Computed values

DFT-r2SCAN gives Ag1 Au1 Pd6 Sn4 (P-3m1, trigonal) a DOS within ~0.4 eV of E_F of 0.362 states/eV per atom.
PET-OMAD-S (machine-learned potential) predicts that Hf1 Mo1 N2 (P-6m2, hexagonal) (remark: without LO-TO splitting) has a top zone-centre optical mode of 560 1/cm.
DFT (LDA) predicts that indium at the lead position (InPb) in L12 NaPb3 (16.7% In doping) has a DOS within ~0.4 eV of E_F of 0.444 states/eV per atom.
HSE06@PBE gives Li4C2PN3 (Amm2) a theoretical bandgap energy of 2.97 eV.
PBEsol+U gives Fe substituting for Mn in MgMnO2 (C2/m) (1 in 8) a net spin magnetisation per cell of 1 Bohr magnetons and a maximum local spin moment of 4.595 Bohr magnetons.
HSE06@PBE predicts that the (110) surface of Si (C2/m) (10.2 Å film, hydrogen-capped) has an IP of 5.23 eV.
MACE-MPA-0 (machine-learned potential) predicts that Zn substituting for Ni (3-fold site) in Fe3Ni20B6 (Fm-3m) (1 in 20) has a substitution energy E_sub of 0.61 eV.
PBE0@PBE gives ZrO2 (zirconia) (P4_2/nmc, tetragonal) a theoretical minimum direct band gap of 6.905 eV. In the lab, ZrO2 (tetragonal, P42/nmc) shows a smallest direct gap of 5.87 eV (film, nanostructure, 5 nm layers in Al2O3 nanolaminate, Al2O3 absorption subtracted, optical transmission and reflection).
DFT-PBE predicts that a neutral As-on-Ga antisite in GaAlAsSb (R3m) (under +0.8% of biaxial strain in the (0001) plane (on the ordered crystal's own axes), 28-atom cell) (remark: doubtful) has a net spin magnetisation per cell of 0.235 Bohr magnetons and a maximum local spin moment of 0.024 Bohr magnetons.
SCAN gives a chalcopyrite copper aluminum disulfide(110) slab (t_film = 9.4 Å) an E_vac − E_CBM of 3.99 eV.
PBE+D3(BJ) gives InGaSe2 (P3m1) a theoretical widest DOS gap near the Fermi level E_F of 0.429 eV and a theoretical ε(lowest unoccupied) − ε(highest occupied) of 0.429 eV.
DFT-PBEsol gives a neutral beryllium-on-gold antisite (BeAu) in Au1 Be1 (P2_13, cubic) (periodic cell with 32 atoms) an average outward breathing displacement of the defect's nearest neighbours of 0.023 Å and a max. displacement of host atoms of 0.146 Å.
DFT-PBEsol gives Si3 Sn5 (P-43m, cubic) a highest phonon frequency at q = 0 for the cell used in the calculation of 326.9 1/cm and a mixing enthalpy (reference states: Si and Sn, both in space group Fd-3m) of 141.9 meV/atom.
PBE+D3 predicts that the (100) surface of InGaAlAs3 (Imm2) (8.2 Å film) has an IP of 4.98 eV.
DFT-PBE gives a neutral antimony-on-aluminum antisite (SbAl) in Al4 As1 Sb3 (P-43m, cubic) (periodic cell with 32 atoms) a theoretical widest DOS gap near the Fermi level E_F of 0.260 eV and a theoretical ε(lowest unoccupied) − ε(highest occupied) of 0.260 eV.
PW91 predicts that the (001) surface of LiAlO2 (P41212) (9.4 Å film) has an E_vac − E_CBM of 2.50 eV.
PET-OMat-S (machine-learned potential) gives Bi1 K2 Pb3 (R-3m, rhombohedral) a bulk modulus K of 26 GPa.
MACE-MPA-0 (machine-learned potential) gives Hf1 O8 Zr3 (C222, orthorhombic) a cell volume per atom of 14.8 Å3/atom.
DFT-PBEsol gives Cd1 S4 Zn3 (P-43m, cubic) a theoretical bandgap energy of 1.72 eV. Experiment gives Cd0.25Zn0.75S (alloy, P63mc) a band gap of 3.2 eV (film, optical absorption).
r2SCAN+D3(BJ) predicts that a 2D sheet of Cl1 Ga1 Te1 (Pnnm, orthorhombic) (1 monolayer) has a cleavage energy E_cl of 0.24 J/m2.
r2SCAN+D3(BJ) predicts that Cl substituting for S in Ga2SeS (P-6m2) (1 in 8) (remark: doubtful: the moment doesn't fit the electron count, so bands are partly filled on this k-mesh) has a net spin magnetisation per cell of 0.778 Bohr magnetons and a maximum local spin moment of 0.061 Bohr magnetons.
DFT-r2SCAN gives Ag1 Na1 Sc2 Se3 Te1 (Pmmm, orthorhombic) a ΔE_f of -1.26 eV per atom.
DFT (LDA) gives the (11-20) surface of Cr2SbTe (P-6m2) (8.0 Å film) a DOS within ~0.2 eV of E_F of 0.574 states/eV per atom, a spin polarisation near the Fermi level of 25.17 % and a maximum local spin moment of 3.808 Bohr magnetons.
SevenNet-l3i5 (machine-learned potential) predicts that rock-salt YAs (Fm-3m) has a cell volume per atom of 24.9 Å3/atom. When it is measured, the volume is 24.21 Å³/atom (diffraction).
DFT-PBEsol gives Ge1 Pt2 Si1 (Pmc2_1, orthorhombic) an a-axis lattice constant of 3.652 Å, a lattice parameter b of 6.030 Å, a lattice constant c of 5.662 Å, a volumetric mass density of 13.07 g/cm3, a mean distance to the closest neighbouring atom of 2.441 Å and a minimum nearest-neighbour distance of 2.404 Å.
MACE-MPA-0 (machine-learned potential) gives Mn2 P2 Sr1 (P-3m1, trigonal) a cell volume per atom of 18.3 Å3/atom.
DFT-PBE predicts that a 2D sheet of Ge1 S2 Se4 Sn3 Te2 (remark: doubtful) has a work function of 5.07 eV.
DFT-PBE gives a B2 Co2 Y1(101) slab (I4/mmm, tetragonal) (t_film = 10.0 Å) a work function of 4.81 eV.
DFT-PBEsol gives CsO3Cl (Pmn21) a cell volume per atom of 18.5 Å3/atom. In experiments on CsO3Cl (R3m), the volume is 19.67 Å³/atom (298 K, diffraction).
PBE+D3 predicts that a wurtzite silicon carbide(10-10) slab (slab thickness 10.7 Å, H-passivated) (remark: doubtful: it includes the strain energy of another functional's geometry) has an excess energy per unit surface area vs. the bulk and free H2 molecules of 0.107 J/m2.
DFT-PBEsol gives a neutral tantalum-on-tin antisite (TaSn) in Ba2 O6 Sn1 Ta1 (P4/mmm, tetragonal) (supercell size: 40 atoms, reference: pure elements) an E_f of -3.02 eV.
DFT-PBE predicts that a Cu1 In1 S1 Se1(010) slab (Cc, monoclinic) (t_film = 4.0 Å) has an E_surf of 0.28 J/m2.